| compound | symmetry | theory | result | lab value |
|---|---|---|---|---|
| Zn2TeS | P-4m2 | r2SCAN shifted to the HSE06 gap | refractive index at 589 nm (across c) 2.74; refractive index at 589 nm (along c) 2.79 | - |
| α-RbN3 | #140 | r2SCAN meta-GGA | nearest neighbours (N–N) 1.18 Å; nearest neighbours (Rb–N) 3.10 Å | - |
| WFeNi2 | #139 | r2SCAN meta-GGA | interband ε2 (0.5 eV) 56; interband ε2 (0.75 eV) 44; interband ε2 (1 eV) 35; interband ε2 (1.25 eV) 29; interband ε2 (1.5 eV) 28; interband ε2 (2 eV) 30 | - |
| Cs3FeBr5 | #140 | r2SCAN+U+rVV10 | mean Bader basin volume (Cs) 38.6 Å³; mean Bader basin volume (Fe) 14.4 Å³; mean Bader basin volume (Br) 42.6 Å³ | - |
| LaYGa2 | Fm-3m | r2SCAN meta-GGA | mean Bader charge (La) 1.16 e; mean Bader charge (Y) 1.48 e; mean Bader charge (Ga) -1.32 e | - |
| CaNi4Sn2 | #140 | r2SCAN meta-GGA | elastic constant (C11) 166 GPa; elastic constant (C12) 83.4 GPa; elastic constant (C13) 94.5 GPa; elastic constant (C33) 225 GPa; elastic constant (C44) 49.3 GPa; elastic constant (C66) 11.5 GPa | - |
| Ti5Rh4Zn | P4/mmm | r2SCAN meta-GGA | absorption of a small sphere in water (400 to 700 nm) 13 μm²/μm³; absorption of a small sphere in water (700 to 1350 nm) 6.4 μm²/μm³ | - |
| Rb2CuMnS4 | #70 | r2SCAN+rVV10 | effective density of valence states at 300 K 8.1e+19 per cm³; distance to the next valence band of its spin 0.00 eV; distance to the valence top of the other spin 0.19 eV | - |
| CaAu2ZnGa | #119 | r2SCAN meta-GGA | plasma frequency 6.22 eV; rms Fermi velocity 8.25 ×10⁵ m/s; resistivity times mean free path 11.0 ×10⁻¹⁶ Ω m²; lowest plasma frequency 5.42 eV; highest plasma frequency 6.58 eV; resistivity times mean free path along best axis 9.62 ×10⁻¹⁶ Ω m² | - |
| BaBi2O6 | #70 | HSE06 hybrid DFT | theoretical least direct gap 2.50 eV; theoretical band gap with spin-orbit coupling 2.54 eV; theoretical least direct gap with spin-orbit coupling 2.54 eV | BaBi2O6 (P-31m): band gap = 2.6 eV (powder, 295 K, diffuse reflectance); BaBi2O6 (P-31m): optical gap = 1.93 eV (diffuse reflectance) |
| TaNi2TeSe | Pnma | r2SCAN+rVV10 | colour CIELAB (L*) 73; colour CIELAB (a*) 3; colour CIELAB (b*) 3; colour CIELAB (C*) 4 | - |
| YSc4Pd5 | #123 | r2SCAN meta-GGA | width of hyperbolic range 0.00 eV; mean interband ε2 from 800 to 2500 nm 23 | - |